DFT results

Within r2SCAN+rVV10, rhombohedral GeZrN2 (R-3m, No. 166) is found to have a Hill shear modulus of 101.9 GPa, a modulus of elasticity (Hill average) of 254.2 GPa, a C11 of 323.9 GPa, a C12 of 84.65 GPa, a C13 of 86.79 GPa and a C33 of 344.8 GPa.

rhombohedral LuScCl6 (R3, No. 146) was studied in PET-OMat-S+D3(BJ) (machine-learned potential), where its Hill shear modulus equals 7.88 GPa, its modulus of elasticity (Hill average) equals 20.10 GPa, its C11 equals 38.09 GPa, its C12 equals 17.67 GPa, its C13 equals 3.50 GPa and its C33 equals 20.53 GPa.

Within PET-OMat-S (machine-learned potential), PtZn3SiS2 (R-3m) is found to have a Hill shear modulus of 11.41 GPa, a modulus of elasticity (Hill average) of 31.96 GPa, a C11 of 54.80 GPa, a C12 of 36.15 GPa, a C13 of 53.66 GPa and a C33 of 163.1 GPa.

Within PET-MAD-S 1.6 (machine-learned potential), monoclinic ordered W0.25Mo0.75N (C2/m, No. 12) is found to have a Hill shear modulus of 167.2 GPa, a modulus of elasticity (Hill average) of 424.5 GPa, an isotropic Poisson ratio (VRH) of 0.269, a polycrystalline P-wave velocity of 6.950 km/s, a polycrystalline transverse sound velocity of 3.907 km/s and an elastic Debye temperature θD of 600.8 K.

RuPt2NiGe4 (Pm) was studied in PET-OMat-S (machine-learned potential), where its Hill shear modulus equals 52.24 GPa and its modulus of elasticity (Hill average) equals 139.9 GPa.

Within GFN1-xTB (tight binding), hexagonal ordered Si0.5Ge0.5 (P63mc, No. 186) (fixed SiSn cell) is found to have a Hill shear modulus of 26.44 GPa, a modulus of elasticity (Hill average) of 69.44 GPa, a C11 of 98.48 GPa, a C12 of 42.55 GPa, a C13 of 43.66 GPa and a C33 of 100.8 GPa.

trigonal CdHgZnTe3 (P3m1, No. 156) was studied in Stillinger-Weber (force field), where its Hill shear modulus equals 18.19 GPa, its modulus of elasticity (Hill average) equals 48.30 GPa, its C11 equals 77.01 GPa, its C12 equals 35.74 GPa, its C13 equals 31.13 GPa and its C33 equals 70.63 GPa.

Ta4NbP5 (P-6m2) was studied in PET-MAD-S 1.6 (machine-learned potential), where its Hill shear modulus equals 111.5 GPa, its modulus of elasticity (Hill average) equals 273.1 GPa, its C11 equals 249.8 GPa, its C12 equals 83.38 GPa, its C13 equals 124.2 GPa and its C33 equals 367.2 GPa.

Within bond-order (force field), Cd2SeTe (P-4m2) is found to have a Hill shear modulus of 18.79 GPa, a modulus of elasticity (Hill average) of 49.28 GPa, an energy relative to the P3m1 phase of -9.21 meV per atom, an isotropic Poisson ratio (VRH) of 0.311, a polycrystalline P-wave velocity of 3.426 km/s and a polycrystalline transverse sound velocity of 1.792 km/s.

Within SevenNet-l3i5 (machine-learned potential), orthorhombic ordered Hf0.5Zr0.5NbO4 (C222, No. 21) is found to have a Hill shear modulus of 26.62 GPa, a modulus of elasticity (Hill average) of 75.89 GPa, an isotropic Poisson ratio (VRH) of 0.425, a polycrystalline P-wave velocity of 5.988 km/s, a polycrystalline transverse sound velocity of 2.158 km/s and an elastic Debye temperature θD of 301.9 K.

tetragonal Ca4P2O (I4/mmm, No. 139) (fixed Ca4As2O cell) was studied in r²SCAN, where its Hill shear modulus equals 43.98 GPa, its modulus of elasticity (Hill average) equals 104.3 GPa, its C11 equals 131.3 GPa, its C12 equals 15.68 GPa and its C13 equals 24.74 GPa.

Within PBEsol, orthorhombic ordered Si0.5Ge0.5O2 (Cmmm, No. 65) is found to have a Hill shear modulus of 166.6 GPa and a modulus of elasticity (Hill average) of 414.3 GPa.

monoclinic ordered In0.5Ga0.375Al0.125N (Pm, No. 6) was studied in PET-OMAD-S (machine-learned potential), where its Hill shear modulus equals 70.63 GPa and its modulus of elasticity (Hill average) equals 183.6 GPa.

Fe2Mn (I4/mmm) was studied in MACE-MPA-0 (machine-learned potential), where its Hill shear modulus equals 67.45 GPa, its modulus of elasticity (Hill average) equals 164.3 GPa, its C11 equals 246.4 GPa, its C12 equals -14.76 GPa, its C13 equals 74.31 GPa and its C33 equals 121.0 GPa.

monoclinic HfSiN2O (Cc, No. 9) was studied in PBEsol, where its Hill shear modulus equals 51.78 GPa, its modulus of elasticity (Hill average) equals 138.2 GPa, its isotropic Poisson ratio (VRH) equals 0.334, its polycrystalline P-wave velocity equals 6.143 km/s and its polycrystalline transverse sound velocity equals 3.066 km/s.

cubic Laves phase HfZn2 was studied in CHGNet 0.3.0 (machine-learned potential), where its Hill shear modulus equals 19.15 GPa, its modulus of elasticity (Hill average) equals 53.44 GPa, its C11 equals 107.4 GPa, its C12 equals 73.55 GPa, its C44 equals 20.82 GPa and its isotropic Poisson ratio (VRH) equals 0.395.

B1 AgCl was studied in PET-OMat-S (machine-learned potential), where its Hill shear modulus equals 7.82 GPa, its modulus of elasticity (Hill average) equals 22.08 GPa, its C11 equals 51.87 GPa, its C12 equals 36.53 GPa, its C44 equals 7.92 GPa and its isotropic Poisson ratio (VRH) equals 0.412. As measured, it has a shear modulus of 8.1 GPa (rock salt, 300 K, Hill average of single-crystal constants, ultrasonic pulse), a Young's modulus of 20 GPa, a C11 of 59.6 GPa (cubic, single crystal, 298 K), a C12 of 36.4 GPa (rock-salt, single crystal, 300 K), a C44 of 6.16 GPa (rock-salt, single crystal, 300 K) and a Poisson's ratio of 0.41 (cerargyrite).

InN was studied in LDA (remark: doubtful), where its Hill shear modulus equals 55.47 GPa, its modulus of elasticity (Hill average) equals 147.5 GPa, its C11 equals 225.2 GPa, its C12 equals 115.6 GPa, its C13 equals 94.70 GPa and its C33 equals 239.5 GPa. As measured, it has a C12 of 104 GPa (wurtzite, 300 K). As measured, InN (P63mc) has a C11 of 225 GPa (film, grazing-incidence inelastic x-ray scattering), a C13 of 108 GPa (film, grazing-incidence inelastic x-ray scattering) and a C33 of 265 GPa (film, grazing-incidence inelastic x-ray scattering).

tetragonal Mn2Ag3Ni3 (P-4m2, No. 115) was studied in MACE-MPA-0 (machine-learned potential), where its Hill shear modulus equals 43.87 GPa, its modulus of elasticity (Hill average) equals 117.6 GPa, its C11 equals 146.0 GPa, its C12 equals 116.9 GPa, its C13 equals 103.0 GPa and its C33 equals 168.8 GPa.

Within PET-OMAD-S (machine-learned potential), monoclinic Na4AgAlSn2 (C2/m, No. 12) is found to have a Hill shear modulus of 13.92 GPa and a modulus of elasticity (Hill average) of 34.36 GPa.

monoclinic LiBiBr4 (C2/m, No. 12) was studied in MACE-MPA-0+D3(BJ) (machine-learned potential), where its Hill shear modulus equals 7.12 GPa, its modulus of elasticity (Hill average) equals 18.07 GPa and its isotropic Poisson ratio (VRH) equals 0.269.

Within PET-MAD-S 1.6 (machine-learned potential), orthorhombic Ti2VCN2 (Imm2, No. 44) is found to have a Hill shear modulus of 153.0 GPa and a modulus of elasticity (Hill average) of 385.2 GPa.

Within MACE-MPA-0+D3(BJ) (machine-learned potential), monoclinic Sc2GaAl3N6 (Cm, No. 8) is found to have a Hill shear modulus of 71.84 GPa, a modulus of elasticity (Hill average) of 188.2 GPa, an isotropic Poisson ratio (VRH) of 0.310, a polycrystalline P-wave velocity of 8.248 km/s, a polycrystalline transverse sound velocity of 4.330 km/s and an elastic Debye temperature θD of 634.7 K.

InGa3Sb4 (P3m1) was studied in PET-MAD-S 1.6 (machine-learned potential), where its Hill shear modulus equals 27.06 GPa, its modulus of elasticity (Hill average) equals 68.00 GPa, its C11 equals 86.01 GPa, its C12 equals 29.58 GPa, its C13 equals 21.74 GPa and its C33 equals 101.0 GPa.

Within PET-MAD-S 1.6 (machine-learned potential), monoclinic TaHfC2 (C2/m, No. 12) is found to have a Hill shear modulus of 156.4 GPa, a modulus of elasticity (Hill average) of 384.7 GPa, an isotropic Poisson ratio (VRH) of 0.230, a polycrystalline P-wave velocity of 5.729 km/s, a polycrystalline transverse sound velocity of 3.394 km/s and an elastic Debye temperature θD of 492.7 K. Experimentally, TaHfC2 (alloy, Fm-3m) has a Young's modulus of 559.3 GPa.

Within GFN1-xTB (tight binding), hexagonal-diamond Ge (P63/mmc) is found to have a Hill shear modulus of 31.62 GPa, a modulus of elasticity (Hill average) of 82.42 GPa, a C11 of 116.0 GPa, a C12 of 53.89 GPa, a C13 of 40.05 GPa and a C33 of 128.8 GPa. Experiment gives Ge (Fd-3m) a shear modulus of 54.6 GPa and a Young's modulus of 133 GPa (polycrystal, 298 K).

monoclinic ordered In0.75Ga0.25Te (Cm, No. 8) was studied in PET-OMAD-S+D3(BJ) (machine-learned potential), where its Hill shear modulus equals 15.51 GPa and its modulus of elasticity (Hill average) equals 39.82 GPa.

Within r²SCAN, cubic ScN (F-43m, No. 216) (fixed InN cell) is found to have a Hill shear modulus of 50.65 GPa, a modulus of elasticity (Hill average) of 132.5 GPa, a C11 of 155.0 GPa, a C12 of 94.76 GPa and a C44 of 71.76 GPa.

Within PBE, tetragonal ordered CsI0.5Br0.5 (P4/mmm, No. 123) is found to have a Hill shear modulus of 5.62 GPa, a modulus of elasticity (Hill average) of 14.39 GPa, a C11 of 23.80 GPa, a C12 of 4.28 GPa and a C13 of 4.53 GPa.

Al4PAs2Sb (R3m) was studied in MACE-MPA-0 (machine-learned potential), where its Hill shear modulus equals 33.13 GPa, its modulus of elasticity (Hill average) equals 86.71 GPa, its C11 equals 124.7 GPa, its C12 equals 52.34 GPa, its C13 equals 47.49 GPa and its C33 equals 135.6 GPa.

Within MACE-MPA-0+D3(BJ) (machine-learned potential), orthorhombic GaB3N3P (Pmm2, No. 25) is found to have a Hill shear modulus of 37.98 GPa, a modulus of elasticity (Hill average) of 101.1 GPa and an isotropic Poisson ratio (VRH) of 0.331.

Al3NP2 (P3m1) was studied in PET-OMat-S (machine-learned potential), where its Hill shear modulus equals 45.38 GPa, its modulus of elasticity (Hill average) equals 117.5 GPa, its C11 equals 147.7 GPa, its C12 equals 59.55 GPa, its C13 equals 59.86 GPa and its C33 equals 213.6 GPa.